DFT results

Calculations on In₂RhY (No. 63) (biaxially strained by +0.8% in the (100) plane) with hybrid DFT (HSE06) yield a lowest optical phonon at the zone centre (negative if imaginary) of 82.19 cm⁻¹. Calculations on AgRbH₂Br₄ (No. 23) with DFT (r2SCAN) yield a lowest optical phonon at the zone centre (negative if imaginary) of 16.70 cm⁻¹, a mean electronic relative permittivity of 3.088 and a long-wavelength refractive index (mean over directions) of 1.757. Calculations on Cu₃SrBaO₅ (No. 38) (biaxially strained by -2% in the (001) plane) with DFT (r2SCAN) yield a lowest optical phonon at the zone centre (negative if imaginary) of 59.36 cm⁻¹. Calculations on rhombohedral nickel carbide (under uniaxial strain of +2% in the [112̄0] direction) with DFT-PBEsol yield a lowest optical phonon at the zone centre (negative if imaginary) of 130.9 cm⁻¹. Calculations on Au₂ScMg (No. 194) with PET-MAD-S 1.6 (machine-learned potential) yield a lowest optical phonon at the zone centre (negative if imaginary) of 41.69 cm⁻¹. Calculations on CdInF₃ (No. 221) with PET-MAD-S 1.6 (machine-learned potential) yield a lowest optical phonon at the zone centre (negative if imaginary) of -84.17 cm⁻¹. With DFT-PBEsol, we obtain for Al₂GaN₃ (No. 44) a lowest optical phonon at the zone centre (negative if imaginary) of 211.2 cm⁻¹, a mean lattice thermal conductivity at 300 K of 104.5 W/(m K) and a mean lattice thermal conductivity at 300 K with a single isotope of each element of 109.4 W/(m K). With PET-OMat-S (machine-learned potential), we obtain for AlPtTiLi (No. 216) a lowest optical phonon at the zone centre (negative if imaginary) of 196.3 cm⁻¹, a mean lattice thermal conductivity at 300 K of 16.54 W/(m K) and a mean lattice thermal conductivity at 300 K with a single isotope of each element of 16.98 W/(m K). With rVV10, we obtain for TiF₂Cl₂ (No. 13) (under 4.5 GPa) a lowest optical phonon at the zone centre (negative if imaginary) of 78.32 cm⁻¹. Calculations on Cu₃Ir₄ (No. 146) with DFT (r2SCAN) yield a lowest optical phonon at the zone centre (negative if imaginary) of 99.90 cm⁻¹. Experimentally, Y2O3 (Ia-3) has an electronic permittivity of 3.72 (square of refractive index) and a refractive index of 1.9 (infrared material). Calculations on A-type yttria (No. 164) with DFT-PBEsol yield a lowest optical phonon at the zone centre (negative if imaginary) of 139.8 cm⁻¹, a mean electronic relative permittivity of 4.502, a long-wavelength refractive index (mean over directions) of 2.122 and a birefringence (extraordinary less ordinary index) of -0.043. Calculations on Ta₄Ti₄SiGe₃ (No. 38) (cell parameters taken from Zr₄Ta₄SiGe₃) with DFT-PBEsol yield a lowest optical phonon at the zone centre (negative if imaginary) of -47.19 cm⁻¹. Calculations on Ga₂AgNi₂ (No. 164) with DFT (r2SCAN) yield a lowest optical phonon at the zone centre (negative if imaginary) of 107.6 cm⁻¹. With DFT-PBEsol, we obtain for Hf3TiRh4Sb4 (P-43m) a lowest optical phonon at the zone centre (negative if imaginary) of 104.8 cm⁻¹ and a birefringence (extraordinary less ordinary index) of 0.000. Calculations on ordered Hg₀.₂Zn₀.₈Te (No. 160) (under 0.5 GPa) with DFT-PBEsol yield a lowest optical phonon at the zone centre (negative if imaginary) of 20.35 cm⁻¹. Calculations on ZnIn2TiO6 (R3) (-4.5% uniaxial strain along [0001], other dimensions held) with DFT (r2SCAN) yield a lowest optical phonon at the zone centre (negative if imaginary) of 130.4 cm⁻¹, a mean electronic relative permittivity of 4.924, a long-wavelength refractive index (mean over directions) of 2.219 and a birefringence (extraordinary less ordinary index) of -0.136. With PET-MAD-S 1.6 (machine-learned potential), we obtain for BiCu₂LiS₄ (No. 121) (biaxially strained by -1.5% in the (001) plane) a lowest optical phonon at the zone centre (negative if imaginary) of 71.35 cm⁻¹. With DFT (r2SCAN), we obtain for MgBaTe₂ (No. 160) a lowest optical phonon at the zone centre (negative if imaginary) of 71.53 cm⁻¹, a mean electronic relative permittivity of 6.619, a long-wavelength refractive index (mean over directions) of 2.573 and a birefringence (extraordinary less ordinary index) of 0.152. Calculations on beryllium telluride (No. 216) (applied [110]–[001] shear of +0.75%) with DFT (r2SCAN) yield a lowest optical phonon at the zone centre (negative if imaginary) of 453.5 cm⁻¹. Calculations on Cu₂BaGeS₃Se (No. 1) (biaxially strained by -1% in the (100) plane) with DFT-PBEsol yield a lowest optical phonon at the zone centre (negative if imaginary) of 36.56 cm⁻¹. With r2SCAN+D3(BJ), we obtain for MoW₂S₆ (No. 8) (biaxially strained by +1.2% in the (001) plane) a lowest optical phonon at the zone centre (negative if imaginary) of 112.3 cm⁻¹. With DFT-PBEsol, we obtain for In₇PAs₆ (No. 160) (under uniaxial strain of +1% in the [112̄0] direction) a lowest optical phonon at the zone centre (negative if imaginary) of 24.53 cm⁻¹. In the lab, Sc2Si2O7 (C2/m) at ambient pressure shows a thermal conductivity of 9.3 W/(m K) (polycrystal, 295 K, steady-state thermoreflectance). Calculations on thortveitite (scandium disilicate) (under 6 GPa) with DFT-PBEsol yield a lowest optical phonon at the zone centre (negative if imaginary) of 135.8 cm⁻¹, a mean lattice thermal conductivity at 300 K of 7.710 W/(m K) and a mean lattice thermal conductivity at 300 K with a single isotope of each element of 7.720 W/(m K). With DFT-PBEsol, we obtain for AlV₂ (No. 63) (biaxially strained by +3% in the (010) plane) a lowest optical phonon at the zone centre (negative if imaginary) of 128.6 cm⁻¹. With PET-OMAD-S (machine-learned potential), we obtain for Zr3TaN (Pm-3m) a lowest optical phonon at the zone centre (negative if imaginary) of 114.0 cm⁻¹. With Stillinger-Weber (force field), we obtain for ZnHg₂SeTe₂ (No. 119) a lowest optical phonon at the zone centre (negative if imaginary) of 48.42 cm⁻¹. Calculations on M'-type yttrium tantalate (biaxially strained by -1% in the (010) plane) with DFT-PBEsol yield a lowest optical phonon at the zone centre (negative if imaginary) of 120.3 cm⁻¹, a mean electronic relative permittivity of 4.696 and a long-wavelength refractive index (mean over directions) of 2.167. Measurements on GaN (P63mc) find a thermal conductivity of 2 W/(cm K) (single crystal, 1e+18 carriers per cm³, in the basal plane, 298 K, n-type, laser flash). Measurements on GaN (P63mc) at ambient pressure find a thermal conductivity of 2.3 W/(cm K) (bulk) and a thermal conductivity of 200 W/(m K) (along c). With DFT-PBEsol, we obtain for gallium nitride (No. 136) (under 12 GPa) a lowest optical phonon at the zone centre (negative if imaginary) of 51.26 cm⁻¹, a mean lattice thermal conductivity at 300 K of 140.9 W/(m K), a lattice thermal conductivity across the c axis at 300 K of 126.5 W/(m K), a lattice thermal conductivity along the c axis at 300 K of 169.7 W/(m K) and a mean lattice thermal conductivity at 300 K with a single isotope of each element of 153.7 W/(m K). With DFT (r2SCAN), we obtain for Pb5SSe3Te (I4mm) (-1.5% uniaxial strain along [001]) a lowest optical phonon at the zone centre (negative if imaginary) of -63.07 cm⁻¹. With hybrid DFT (HSE06), we obtain for Zn₄HgSe₄Te (No. 44) a lowest optical phonon at the zone centre (negative if imaginary) of 29.94 cm⁻¹. With hybrid DFT (HSE06), we obtain for LaPdMnGe2 (I-4m2) (-1% biaxial strain in the (110) plane) a lowest optical phonon at the zone centre (negative if imaginary) of 80.31 cm⁻¹. Calculations on SnTi₂Ca₂SiO₁₀ (No. 5) with DFT (r2SCAN) yield a lowest optical phonon at the zone centre (negative if imaginary) of -132.9 cm⁻¹.